C16H22Br6F2N2Pb (P-1) by rVV10 -> VRH shear modulus G 3.62 GPa, aggregate Young's modulus Y (VRH) 9.94 GPa, Voigt-Reuss-Hill Poisson ratio ν_VRH 0.372
CuNi (Pmma) by TM -> V/N 10.8 Å3/atom
YbMnIn5 (P4/mmm) by r2SCAN+SOC (remark: 4f moments left out) -> total magnetic moment per atom 0.50 μB/atom
monoclinic Cu₂SiSe₃ (Cc, no. 9), +2.25% biaxial strain in the (010) plane by DFT (r2SCAN) -> V/N 21.3 Å3/atom
cubic WRu (Pm3̄m, no. 221) by HISS -> D(E) averaged from about 0.2 eV below to about 0.2 eV above EF 0.695 states/eV per atom, electron spin polarization in an energy window around EF 49.07 %, highest spin moment of any atom 1.062 μ_B
tetragonal Hf₂ReRh (P4/mmm, no. 123), on the lattice of Hf2MnRh by DFT (r2SCAN) -> elastic stiffness c13 173.1 GPa, elastic stiffness c33 427.8 GPa, elastic stiffness c44 97.62 GPa, Voigt-Reuss-Hill Poisson ratio ν_VRH 0.318, aggregate compressional wave velocity VP 4.991 km s⁻¹, transverse acoustic velocity vT in polycrystalline form 2.579 km s⁻¹
orthorhombic Cu₂Se₃ (Cmcm, no. 63) by DFT (r2SCAN) (remark: doubtful: it includes the strain energy of another functional's geometry) -> E_f -0.02 eV/atom
hexagonal NaCuSe (P6₃/mmc, no. 194) by BEEF-vdW -> V/N 21.0 Å3/atom [experimental value: NaCuSe (P4/nmm): volume = 19.11 Å³/atom (diffraction)]